Crystal & Symmetry & Case & Functional & Remark & Result & experiment \\
\hline
trigonal Mg3 Nb6 O11 & P-3m1, no. 164 & - & DD-r2SCANH & - & calculated widest gap near the Fermi level 1.478 eV; calculated gap between filled and empty levels 1.478 eV & - \\
Hf4SnSe9Te & Cm & - & r2SCANh & doubtful & calculated widest gap near the Fermi level 0.615 eV; calculated gap between filled and empty levels 0.615 eV & - \\
Ba2LaTaO6 & R-3 & - & DFT (r2SCAN) & - & calculated widest gap near the Fermi level 4.194 eV; calculated gap between filled and empty levels 4.194 eV & - \\
monoclinic Al1 Ga5 N1 P5 & Pm, no. 6 & neutral phosphorus-on-gallium antisite defect (site 4 of 5), supercell of 24 atoms & hybrid DFT (HSE06) & - & calculated widest gap near the Fermi level 0.470 eV & - \\
trigonal N2 S1 Th2 & P-3m1, no. 164 & - & DFT (r2SCAN) & - & calculated widest gap near the Fermi level 1.732 eV; calculated gap between filled and empty levels 1.732 eV & - \\
monoclinic Cd1 Sb2 Se4 & C2/m, no. 12 & hafnium on the antimony site, substituted fraction x = 1/12 & r2SCAN+D3(BJ)-ATM & - & calculated widest gap near the Fermi level 0.751 eV; calculated gap between filled and empty levels 0.000 eV & - \\
orthorhombic magnesium oxide & Ibam, no. 72 & nitrogen on the oxygen site (site 1 of 3), substituted fraction x = 1/24 & hybrid DFT (HSE06) & doubtful & calculated widest gap near the Fermi level 2.554 eV & undoped MgO (Fm-3m): band gap 7.6 eV \\
M-fergusonite lutetium niobate & - & antimony on the lutetium site, substituted fraction x = 1/4 & sX-LDA & - & calculated widest gap near the Fermi level 3.294 eV; calculated gap between filled and empty levels 3.294 eV & - \\
Mg3HgSe4 & Pmn21 & Cd substituting for Hg, 1 in 4 & DFT (LDA) & - & calculated widest gap near the Fermi level 1.660 eV; calculated gap between filled and empty levels 1.660 eV & - \\
trigonal S1 Se3 Tl2 Y2 & P3m1, no. 156 & neutral vacant sulfur site, supercell of 32 atoms & DFT (PBEsol) & - & calculated widest gap near the Fermi level 0.600 eV; calculated gap between filled and empty levels 0.204 eV & - \\
rhombohedral Co1 F6 Sn1 & R-3, no. 148 & manganese on the cobalt site, substituted fraction x = 1/4 & HISS & - & calculated widest gap near the Fermi level 4.964 eV; calculated gap between filled and empty levels 4.964 eV; net spin moment of the cell 14 μB; largest spin moment on one atom 4.466 μB & - \\
monoclinic Al2 N3 Sc1 & Cm, no. 8 & yttrium on the scandium site (site 2 of 2), substituted fraction x = 1/6 & DFT (LDA) & - & calculated widest gap near the Fermi level 3.315 eV; calculated gap between filled and empty levels 3.315 eV & - \\
monoclinic In4 S3 Se3 & Cm, no. 8 & phosphorus on the selenium site (site 2 of 3), substituted fraction x = 1/9 & hybrid DFT (HSE06) & doubtful & calculated widest gap near the Fermi level 1.001 eV & - \\
orthorhombic tungsten(VI) oxide & Pbcm, no. 57 & - & vdW-DF2 & - & calculated widest gap near the Fermi level 1.452 eV; calculated gap between filled and empty levels 1.452 eV & WO3 (P21/c): band gap 2.75 eV \\
red lead (Pb3O4) & - & iron on the lead site (3-fold site), substituted fraction x = 1/12 & hybrid DFT (HSE06) & doubtful & calculated widest gap near the Fermi level 1.512 eV & undoped Pb3O4 (P42/mbc): band gap 2.1 eV (powder, optical) \\
NaMnO4 & P21/c & - & DFT (r2SCAN) & - & calculated widest gap near the Fermi level 2.153 eV; calculated gap between filled and empty levels 2.153 eV & - \\